{"formula": "Sc₂YAlO₆", "sg": "P6̄m2", "xc": "SCAN", "mean atomic volume [A^3/atom]": 12.2}
{"formula": "B1 SrSe", "xc": "DFT (PBE)", "mean atomic volume [A^3/atom]": 31.2, "measured": "volume = 30.23 Å³/atom (diffraction)"}
{"formula": "Na₃HI₂", "sg": "P4/mmm", "xc": "PBE+D3(BJ)", "mean atomic volume [A^3/atom]": 30.8}
{"formula": "InBPAs", "sg": "R3m", "xc": "DFT (PBEsol)", "mean atomic volume [A^3/atom]": 19.2}
{"formula": "In3P2As", "sg": "C2221", "xc": "PET-OMat-S (machine-learned potential)", "mean atomic volume [A^3/atom]": 27.5}
{"formula": "Pb₂Sn₂S₂TeSe", "sg": "Pmm2", "case": "(001) in-plane biaxial strain of +1%", "xc": "DFT (PBE)", "mean atomic volume [A^3/atom]": 30.4}
{"formula": "Li₃As", "sg": "Fm3̄m", "xc": "DFT (PBEsol)", "mean atomic volume [A^3/atom]": 14.3, "measured": "Li3As (P63/mmc): volume = 16.27 Å³/atom (diffraction)"}
{"formula": "Gd2AuBi4", "sg": "P-4m2", "xc": "DFT (PBEsol)", "mean atomic volume [A^3/atom]": 28.0}
{"formula": "Zn₅S₂Te₃", "sg": "R3m", "case": "uniaxial [11̄00] strain of -2.25%", "xc": "DFT (PBEsol)", "mean atomic volume [A^3/atom]": 24.1}
{"formula": "TiSiC₂", "sg": "P3m1", "case": "uniaxial [11̄00] strain of +1.5%", "xc": "DFT (r2SCAN)", "mean atomic volume [A^3/atom]": 11.8}
{"formula": "pentlandite Co₉S₈", "xc": "DFT (PBEsol)", "mean atomic volume [A^3/atom]": 13.2, "measured": "volume = 14.39 Å³/atom (diffraction)"}
{"formula": "R8 Ge", "sg": "R-3", "xc": "PET-OMat-S (machine-learned potential)", "mean atomic volume [A^3/atom]": 21.7, "measured": "Ge (Fd-3m): volume = 22.63 Å³/atom (298 K, diffraction)"}
{"formula": "2H-GaAgO2", "sg": "P63/mmc", "xc": "PET-OMat-S (machine-learned potential)", "mean atomic volume [A^3/atom]": 12.5, "measured": "GaAgO2 (Pna21): volume = 13.59 Å³/atom (293 K, diffraction)"}
{"formula": "Ga4Al2P5As", "sg": "Pmm2", "case": "-1.5% uniaxial strain along [010]", "xc": "DFT (PBEsol)", "mean atomic volume [A^3/atom]": 20.5}
{"formula": "Ga₂NAs", "sg": "Cm", "xc": "DFT (LDA)", "mean atomic volume [A^3/atom]": 16.1}
{"formula": "ScAg₂Cd", "sg": "Fm3̄m", "xc": "DFT (r2SCAN)", "mean atomic volume [A^3/atom]": 18.9}
{"formula": "Zn2SeS", "sg": "P-4m2", "case": "+1% biaxial strain in the (001) plane", "xc": "DFT (PBEsol)", "mean atomic volume [A^3/atom]": 20.9}
{"formula": "Sc₂Sn₂O₇", "sg": "Fd3̄m", "case": "under 12 GPa pressure", "xc": "DFT (PBE)", "mean atomic volume [A^3/atom]": 11.4}
{"formula": "HfTi₂N₃", "sg": "P3̄m1", "case": "uniaxial [0001] strain of -1.5%", "xc": "PET-OMat-S (machine-learned potential)", "mean atomic volume [A^3/atom]": 10.3}
{"formula": "TaNbN₂", "sg": "P6̄m2", "case": "uniaxial [0001] strain of +2%", "xc": "PET-OMAD-S (machine-learned potential)", "mean atomic volume [A^3/atom]": 10.8}
{"formula": "SbAl₃PAs₃", "sg": "Pm", "xc": "PET-OMAD-S (machine-learned potential)", "mean atomic volume [A^3/atom]": 22.9}
{"formula": "Na3SbO4", "sg": "P-43n", "case": "-2% biaxial strain in the (111) plane", "xc": "DFT (PBEsol)", "mean atomic volume [A^3/atom]": 14.9, "measured": "unstrained Na3SbO4 (P2/c): volume = 12.21 Å³/atom (diffraction)"}
{"formula": "ScTaO₄", "sg": "Pnc2", "xc": "SevenNet-l3i5 (machine-learned potential)", "mean atomic volume [A^3/atom]": 12.0}
{"formula": "NbRu₂IrO₈", "sg": "Cmm2", "case": "uniaxial [001] strain of +1%", "xc": "DFT (LDA)", "mean atomic volume [A^3/atom]": 10.6}